crystal	space group	system	method	result	experiment
ZnPbSSe	P6_3mc, #186	at 3 GPa	r2SCAN+rVV10	unit-cell edge length a 3.838 Å; lattice constant c 14.89 Å; mass per unit volume 6.704 g/cm^3; average nearest-neighbor distance ⟨d_NN⟩ 2.474 Å; d_min(S–first shell) 2.331 Å; longest S bond length in the first coordination shell 2.331 Å	-
ZnBe3Se4	P-43m, #215	at 8 GPa	DFT (r2SCAN)	unit-cell edge length a 5.143 Å; mass per unit volume 4.984 g/cm^3; average nearest-neighbor distance ⟨d_NN⟩ 2.211 Å; d_min(Be–first shell) 2.192 Å; longest Be bond length in the first coordination shell 2.192 Å; relative volume variation -8.428 %	-
BeO (beryllium oxide)	P4_2/mnm, #136	-	DFT (r2SCAN)	unit-cell edge length a 4.612 Å; lattice constant c 2.686 Å; mass per unit volume 2.908 g/cm^3; average nearest-neighbor distance ⟨d_NN⟩ 1.614 Å; d_min(O–first shell) 1.614 Å; longest O bond length in the first coordination shell 1.674 Å	a = 4.75, c = 2.74 Å (β, high-temperature phase, prepared at 2100 C, X-ray diffraction), density 2.69 g/cm³ (β, tetragonal, theoretical density, high-temperature phase)
CoLaP	I4_1md, #109	biaxial ε_∥ = -1.6%, (001) plane	DFT (r2SCAN)	unit-cell edge length a 4.010 Å; lattice constant c 13.79 Å; mass per unit volume 6.853 g/cm^3; average nearest-neighbor distance ⟨d_NN⟩ 2.534 Å; d_min(Co–first shell) 2.302 Å; longest Co bond length in the first coordination shell 2.318 Å	-
VW	Fd-3m	-	DFT (r2SCAN)	unit-cell edge length a 6.155 Å; mass per unit volume 13.38 g/cm^3; average nearest-neighbor distance ⟨d_NN⟩ 2.665 Å; d_min(W–first shell) 2.665 Å; longest W bond length in the first coordination shell 2.665 Å	-
Ti4Cr	I4/m	-3% biaxial strain in the (001) plane	DFT (PBEsol)	unit-cell edge length a 6.872 Å; lattice constant c 3.144 Å; mass per unit volume 5.445 g/cm^3; average nearest-neighbor distance ⟨d_NN⟩ 2.544 Å; d_min(Cr–first shell) 2.544 Å; longest Cr bond length in the first coordination shell 2.544 Å	-
hcp cobalt	-	uniaxial strain ε = +1% along [1-100]	DFT (PBEsol)	unit-cell edge length a 2.474 Å; lattice constant c 3.960 Å; mass per unit volume 9.389 g/cm^3; average nearest-neighbor distance ⟨d_NN⟩ 2.437 Å; d_min(Co–first shell) 2.437 Å; longest Co bond length in the first coordination shell 2.474 Å	unstrained Co (hcp, P63/mmc): a = 2.51, c = 4.07 Å; unstrained Co (hexagonal, P63/mmc): density 8.83 g/cm³
AgNaS	F-43m, #216	-	hybrid DFT (HSE06)	unit-cell edge length a 6.301 Å; mass per unit volume 4.326 g/cm^3; average nearest-neighbor distance ⟨d_NN⟩ 2.728 Å	-
ordered In0.25Ga0.75As	Amm2, #38	-	DFT (r2SCAN)	unit-cell edge length a 4.085 Å; unit-cell parameter b 8.178 Å; lattice constant c 11.57 Å; mass per unit volume 5.359 g/cm^3; average nearest-neighbor distance ⟨d_NN⟩ 2.476 Å	-
wurtzite zinc telluride	-	biaxial ε_∥ = -1.2%, (0001) plane	DFT (r2SCAN)	unit-cell edge length a 4.261 Å; lattice constant c 7.145 Å; mass per unit volume 5.704 g/cm^3; average nearest-neighbor distance ⟨d_NN⟩ 2.629 Å; d_min(Zn–first shell) 2.629 Å; longest Zn bond length in the first coordination shell 2.646 Å	unstrained ZnTe (hexagonal high-temperature form, P63mc): a = 4.31, c = 7.09 Å (high-temperature form, above 430 C); unstrained ZnTe (zincblende, F-43m): density 5.64 g/cm³
CrCu2S4	I-42m, #121	at 8 GPa	r2SCAN+rVV10	unit-cell edge length a 5.083 Å; lattice constant c 8.983 Å; mass per unit volume 4.398 g/cm^3; average nearest-neighbor distance ⟨d_NN⟩ 2.138 Å; d_min(S–first shell) 2.111 Å; longest S bond length in the first coordination shell 2.207 Å	-
AlAuS2	C2/c, #15	-	DFT (r2SCAN)	unit-cell edge length a 14.51 Å; unit-cell parameter b 3.554 Å; lattice constant c 6.157 Å; mass per unit volume 6.309 g/cm^3; average nearest-neighbor distance ⟨d_NN⟩ 2.338 Å; β (conventional cell) 107.2 degrees	-
Ge2Sn4SiC	Amm2	+0.8% uniaxial strain along [100]	DFT (r2SCAN)	unit-cell edge length a 4.158 Å; unit-cell parameter b 8.251 Å; lattice constant c 11.75 Å; mass per unit volume 5.438 g/cm^3; average nearest-neighbor distance ⟨d_NN⟩ 2.338 Å; d_min(Ge–first shell) 2.071 Å	-
PdBa2O3	Immm, #71	-	DFT (r2SCAN)	unit-cell edge length a 3.847 Å; unit-cell parameter b 4.101 Å; lattice constant c 13.31 Å; mass per unit volume 6.784 g/cm^3; average nearest-neighbor distance ⟨d_NN⟩ 2.257 Å; average distance from Ba to its 7 nearest neighbors 2.768 Å	a = 3.836, b = 4.08, c = 13.335 Å (diffraction, on the paper's own axes)
RbIO3 (rubidium iodate)	R3m, #160	-	hybrid DFT (HSE06)	unit-cell edge length a 6.435 Å; lattice constant c 7.970 Å; mass per unit volume 4.538 g/cm^3	a = 6.413 Å, density 4.56 g/cm³
rhombohedral perovskite lanthanum aluminate	-	-	DFT (r2SCAN)	unit-cell edge length a 5.368 Å; lattice constant c 13.11 Å; mass per unit volume 6.513 g/cm^3; average nearest-neighbor distance ⟨d_NN⟩ 2.027 Å	a = 3.79 Å (pseudo-cubic perovskite, single crystal, pseudo-cubic lattice parameter), density 6.51 g/cm³ (rhombohedral perovskite)